First-principles data

BaMgAgGa [R3m, No. 160]; r2SCAN (remark: doubtful: it includes the strain energy of another functional's geometry); formation energy from the elements -0.28 eV/atom
RuIrO4 [Cmmm, No. 65], neutral missing O atom (next to 2 Ir and 1 Ru), relative to the pure elements, supercell of 24 atoms; N12; defect formation energy 3.45 eV
chalcopyrite AgInSe2 [I-42d], Ni substituting for Ag, 1 in 8; r2SCAN; total spin moment per cell 1.076 Bohr magnetons; maximum atom-resolved spin moment 0.934 Bohr magnetons
NbW3S7Se [P3m1, No. 156], neutral missing W atom (site 1 of 3), relative to the pure elements, supercell of 36 atoms; rev-vdW-DF2; defect formation energy 5.21 eV
Pt5S5Se3Te2 [P3m1, No. 156], substitutional I impurity at the Se site (site 1 of 3), 1 out of 9; r2SCAN+D3(BJ); near-Fermi-level density of states (DOS, window half-width ≈ 0.4 eV) 0.299 states/eV per atom
rocksalt indium(III) nitride, substitutional Mg impurity at the In site, 25% Mg-doped; r2SCAN; a 4.590 Å; average distance from the dopant site to its 6 nearest neighbors 2.295 Å; relative change in mean atomic volume -4.607 %
triclinic bismuth niobate; LDA; theoretical maximum gap around the Fermi energy 2.639 eV; theoretical HOMO-LUMO energy gap ΔEHL 2.639 eV; vs experiment: band gap 3.36 eV (powder, diffuse reflectance)
Ba2SnBi2 [Immm, No. 71], (001)-oriented surface, 5.1 Å slab; mBEEF; WF 1.94 eV